DFT results

DFT (r2SCAN) predicts that Ruddlesden–Popper O$_{7}$Sr$_{3}$Ti$_{2}$ has a lattice constant a of 3.908 Å, a unit-cell parameter c of 20.38 Å, a ρ of 5.020 g/cm³, a nearest-neighbor distance averaged over all atoms of 2.114 Å, a shortest Sr–X distance (X in the first shell) of 2.488 Å and a distance from strontium to the furthest atom in its first coordination sphere of 2.770 Å. Experiment gives it a = 3.9, c = 20.4 Å (Ruddlesden-Popper).

DFT (r2SCAN) predicts that LaNiSb$_{2}$ (P4/nmm, no. 129) has a lattice constant a of 4.419 Å, a unit-cell parameter c of 10.10 Å, a ρ of 7.426 g/cm³ and a nearest-neighbor distance averaged over all atoms of 2.873 Å.

DFT (r2SCAN) predicts that LaYRh2In4 (C2/m) (at 4.5 GPa) has a lattice constant a of 9.966 Å, a unit cell dimension b of 4.422 Å, a unit-cell parameter c of 15.59 Å, a ρ of 8.632 g/cm³, a nearest-neighbor distance averaged over all atoms of 2.728 Å and a distance from rhodium to the furthest atom in its first coordination sphere of 3.192 Å.

DFT (r2SCAN) predicts that Mg$_{2}$O$_{8}$Ru$_{3}$ (C2/m, no. 12) has a lattice constant a of 10.66 Å, a unit cell dimension b of 5.582 Å, a ρ of 5.626 g/cm³, a nearest-neighbor distance averaged over all atoms of 1.993 Å and an angle β between the conventional lattice vectors a and c of 110.3 degrees.

DFT-PBEsol gives Co$_{3}$Fe$_{2}$Pd$_{2}$ (C2/m, no. 12) a lattice constant a of 8.139 Å, a unit cell dimension b of 3.634 Å, a unit-cell parameter c of 5.752 Å, a ρ of 9.892 g/cm³, a nearest-neighbor distance averaged over all atoms of 2.498 Å and an angle β between the conventional lattice vectors a and c of 98.39 degrees.

DFT (r2SCAN) predicts that CGaNbZr (P3m1, no. 156) has a lattice constant a of 3.215 Å, a unit-cell parameter c of 27.84 Å, a ρ of 7.089 g/cm³ and a nearest-neighbor distance averaged over all atoms of 2.391 Å.

DFT (r2SCAN) gives Bi$_{2}$O$_{6}$RuTi (C2/m, no. 12) a lattice constant a of 6.006 Å, a unit cell dimension b of 5.432 Å, a unit-cell parameter c of 7.813 Å, a ρ of 8.654 g/cm³, a nearest-neighbor distance averaged over all atoms of 2.034 Å and an angle β between the conventional lattice vectors a and c of 93.44 degrees.

DFT (r2SCAN) gives VCoGe2 (P4/nmm) (+1% biaxial strain in the (001) plane) a lattice constant a of 3.667 Å, a unit-cell parameter c of 8.099 Å, a ρ of 7.782 g/cm³, a nearest-neighbor distance averaged over all atoms of 2.480 Å, a shortest Co–X distance (X in the first shell) of 2.326 Å and a distance from cobalt to the furthest atom in its first coordination sphere of 2.783 Å.

DFT (r2SCAN) gives Al$_{3}$PtY$_{4}$ (Pmm2, no. 25) a lattice constant a of 3.889 Å, a unit cell dimension b of 4.399 Å, a unit-cell parameter c of 11.29 Å, a ρ of 5.428 g/cm³, a nearest-neighbor distance averaged over all atoms of 2.871 Å and a shortest Al–X distance (X in the first shell) of 2.689 Å.

hybrid DFT (HSE06) gives GaInS$_{3}$ (P6$_{1}$, no. 169) (-2% biaxial strain parallel to (0001)) a lattice constant a of 6.655 Å, a unit-cell parameter c of 18.36 Å, a ρ of 3.971 g/cm³, a nearest-neighbor distance averaged over all atoms of 2.302 Å, a shortest In–X distance (X in the first shell) of 2.473 Å and a distance from indium to the furthest atom in its first coordination sphere of 2.711 Å. Measurements on unstrained GaInS3 (P61) find a = 6.631, c = 17.929 Å (single crystal, 100 K, single-crystal X-ray diffraction).

DFT (r2SCAN) gives In4P2BiSb (Pmm2) a lattice constant a of 4.425 Å, a unit cell dimension b of 8.870 Å, a unit-cell parameter c of 6.307 Å, a ρ of 5.716 g/cm³, a nearest-neighbor distance averaged over all atoms of 2.671 Å and a shortest Bi–X distance (X in the first shell) of 2.856 Å.

DFT (r2SCAN) gives MnP-type PdSn (uniaxial strain ∥ [010]: -0.8%) a lattice constant a of 6.175 Å, a unit cell dimension b of 3.883 Å, a unit-cell parameter c of 6.509 Å, a ρ of 9.582 g/cm³, a nearest-neighbor distance averaged over all atoms of 2.668 Å and a shortest Sn–X distance (X in the first shell) of 2.668 Å. In the lab, PdSn (Pnma) shows a = 6.13, b = 3.87, c = 6.32 Å (diffraction, on the paper's own axes).

DFT (r2SCAN) predicts that Ge$_{2}$N$_{4}$Si (P2$_{1}$/m, no. 11) has a lattice constant a of 7.877 Å, a unit cell dimension b of 3.020 Å, a unit-cell parameter c of 7.900 Å, a ρ of 4.661 g/cm³, a nearest-neighbor distance averaged over all atoms of 1.774 Å and an angle β between the conventional lattice vectors a and c of 119.6 degrees.

DFT (r2SCAN) gives Pb$_{7}$Se$_{3}$Te$_{4}$ (R-3m, no. 166) a lattice constant a of 4.513 Å, a unit-cell parameter c of 77.30 Å, a ρ of 8.029 g/cm³, a nearest-neighbor distance averaged over all atoms of 3.162 Å, a shortest Se–X distance (X in the first shell) of 3.112 Å and a distance from selenium to the furthest atom in its first coordination sphere of 3.116 Å.

hybrid DFT (HSE06) predicts that Ga2S3 (I41md) has a lattice constant a of 6.786 Å, a unit-cell parameter c of 10.71 Å, a ρ of 3.174 g/cm³, a nearest-neighbor distance averaged over all atoms of 2.248 Å, a shortest S–X distance (X in the first shell) of 2.219 Å and a distance from sulfur to the furthest atom in its first coordination sphere of 2.342 Å. As measured, Ga2S3 (α, monoclinic, Cc) has a density of 3.74 g/cm³.

DFT (r2SCAN) predicts that Al$_{2}$Ni$_{5}$Pt (I4/mmm, no. 139) has a lattice constant a of 5.068 Å, a unit-cell parameter c of 7.298 Å, a ρ of 9.613 g/cm³ and a nearest-neighbor distance averaged over all atoms of 2.534 Å.

DFT-PBEsol predicts that Mn2Fe3Ni2 (I4mm) (-3% biaxial strain in the (110) plane) (remark: doubtful) has a lattice constant a of 2.432 Å, a unit-cell parameter c of 23.86 Å, a ρ of 9.305 g/cm³, a nearest-neighbor distance averaged over all atoms of 2.373 Å, a shortest Ni–X distance (X in the first shell) of 2.395 Å and a distance from nickel to the furthest atom in its first coordination sphere of 2.484 Å.

hybrid DFT (HSE06) predicts that Au$_{2}$BaP$_{4}$ (Fddd, no. 70) has a lattice constant a of 6.390 Å, a unit cell dimension b of 9.092 Å, a unit-cell parameter c of 22.50 Å, a ρ of 6.657 g/cm³, a nearest-neighbor distance averaged over all atoms of 2.411 Å and a shortest P–X distance (X in the first shell) of 2.196 Å. When Au2BaP4 (Fddd) is measured, a = 6.517, b = 8.867, c = 21.844 Å (293 K, diffraction, on the paper's own axes).

DFT (r2SCAN) predicts that Hf3TiO8 (Pmmm) (at 4.5 GPa) has a lattice constant a of 3.513 Å, a unit cell dimension b of 4.955 Å, a unit-cell parameter c of 6.988 Å, a ρ of 9.710 g/cm³, a nearest-neighbor distance averaged over all atoms of 2.121 Å and a shortest Ti–X distance (X in the first shell) of 2.093 Å.

DFT (r2SCAN) predicts that Ru$_{3}$W (Imm2, no. 44) (uniaxial strain ∥ [001]: -4.5%) has a lattice constant a of 2.800 Å, a unit cell dimension b of 8.757 Å, a unit-cell parameter c of 4.528 Å, a ρ of 14.57 g/cm³, a nearest-neighbor distance averaged over all atoms of 2.658 Å and a shortest Ru–X distance (X in the first shell) of 2.654 Å.

hybrid DFT (HSE06) gives Cd$_{3}$S$_{2}$Te (Cm, no. 8) a lattice constant a of 7.481 Å, a unit cell dimension b of 12.97 Å, a unit-cell parameter c of 7.489 Å, a ρ of 5.127 g/cm³, a nearest-neighbor distance averaged over all atoms of 2.596 Å and an angle β between the conventional lattice vectors a and c of 109.4 degrees.

DFT-PBEsol gives Al$_{3}$Cr (I4/mmm, no. 139) (uniaxial strain ∥ [001]: +2%) (remark: not the ground state) a lattice constant a of 3.775 Å, a unit-cell parameter c of 16.27 Å, a ρ of 3.808 g/cm³, a nearest-neighbor distance averaged over all atoms of 2.670 Å, a shortest Cr–X distance (X in the first shell) of 2.670 Å and a distance from chromium to the furthest atom in its first coordination sphere of 2.781 Å.

DFT (r2SCAN) gives FeLaO$_{6}$Ru$_{2}$ (R3, no. 146) (-1.2% biaxial strain parallel to (0001)) a lattice constant a of 5.348 Å, a unit-cell parameter c of 14.04 Å, a ρ of 7.062 g/cm³, a nearest-neighbor distance averaged over all atoms of 2.044 Å, a shortest Fe–X distance (X in the first shell) of 2.033 Å and a distance from iron to the furthest atom in its first coordination sphere of 2.139 Å.

r2SCAN+D3(BJ) predicts that I$_{6}$NbV (P-31m, no. 162) has a lattice constant a of 7.147 Å, a unit-cell parameter c of 6.519 Å, a ρ of 5.214 g/cm³, a nearest-neighbor distance averaged over all atoms of 2.800 Å, a shortest Nb–X distance (X in the first shell) of 2.798 Å and a distance from niobium to the furthest atom in its first coordination sphere of 2.798 Å.

hybrid DFT (HSE06) predicts that Al$_{2}$O$_{6}$SnZn (R3, no. 146) (R3 configuration, 100% heteroatomic pairs) has a lattice constant a of 5.021 Å, a unit-cell parameter c of 13.38 Å, a ρ of 5.698 g/cm³ and a nearest-neighbor distance averaged over all atoms of 1.904 Å.

DFT (r2SCAN) gives cubic antiperovskite Ca3GeO (Pm-3m) a lattice constant a of 4.715 Å, a ρ of 3.308 g/cm³, a nearest-neighbor distance averaged over all atoms of 2.553 Å, a shortest O–X distance (X in the first shell) of 2.358 Å and a distance from oxygen to the furthest atom in its first coordination sphere of 2.358 Å. Measurements on it find a = 4.728 Å (diffraction).

DFT (r2SCAN) predicts that RhSn2 (I4/mcm) (-2% biaxial strain in the (110) plane) has a lattice constant a of 6.423 Å, a unit-cell parameter c of 5.613 Å, a ρ of 9.767 g/cm³, a nearest-neighbor distance averaged over all atoms of 2.779 Å, a shortest Sn–X distance (X in the first shell) of 2.762 Å and a distance from tin to the furthest atom in its first coordination sphere of 3.492 Å. Experiment gives unstrained RhSn2 (CoGe2 type) a density of 9.39 g/cm³ (low-temperature form). Experiment gives unstrained RhSn2 (I4/mcm) a = 6.398, c = 5.643 Å (diffraction).

HSE06+D3 predicts that thiourea (P2$_{1}$/c, no. 14) (under 2 GPa pressure) has a lattice constant a of 3.833 Å, a unit cell dimension b of 6.801 Å, a unit-cell parameter c of 13.08 Å, a ρ of 1.491 g/cm³, a nearest-neighbor distance averaged over all atoms of 1.139 Å and a shortest S–X distance (X in the first shell) of 1.617 Å. In the lab, CH4N2S (P21/c) shows a = 4.237, b = 7.145, c = 13.009 Å (300 K, synchrotron X-ray powder diffraction, on the paper's own axes). In the lab, CH4N2S (P21/c) at ambient pressure shows a density of 1.3 g/cm³ (printed as specific gravity).

DFT (r2SCAN) gives RbS$_{2}$Y (R-3m, no. 166) a lattice constant a of 4.066 Å, a unit-cell parameter c of 22.96 Å, a ρ of 3.614 g/cm³, a nearest-neighbor distance averaged over all atoms of 2.910 Å, a shortest Y–X distance (X in the first shell) of 2.772 Å and a distance from yttrium to the furthest atom in its first coordination sphere of 2.772 Å. Measurements on it find a = 4.044 Å (X-ray diffraction).

DFT (r2SCAN) predicts that purple plague (AuAl$_{2}$) (Fm-3m, no. 225) has a lattice constant a of 6.005 Å, a ρ of 7.697 g/cm³, a nearest-neighbor distance averaged over all atoms of 2.600 Å, a shortest Au–X distance (X in the first shell) of 2.600 Å and a distance from gold to the furthest atom in its first coordination sphere of 2.600 Å. Experimentally, it has a = 5.99 Å (C1 (fluorite or antifluorite type)) and a density of 7.71 g/cm³ (fcc, X-ray density from lattice constant).

r2SCAN+rVV10 predicts that HfSSe$_{7}$Sn$_{3}$ (Cm, no. 8) has a lattice constant a of 25.56 Å, a unit cell dimension b of 3.780 Å, a unit-cell parameter c of 6.617 Å, a ρ of 5.989 g/cm³, a nearest-neighbor distance averaged over all atoms of 2.663 Å and an angle β between the conventional lattice vectors a and c of 103.9 degrees.

HSE06+D3 gives C6H6AlIO2 (P-1) (at 0.5 GPa) a lattice constant a of 5.220 Å, a unit cell dimension b of 7.652 Å, a unit-cell parameter c of 9.946 Å, a ρ of 2.303 g/cm³, a nearest-neighbor distance averaged over all atoms of 1.200 Å and a shortest Al–X distance (X in the first shell) of 1.705 Å.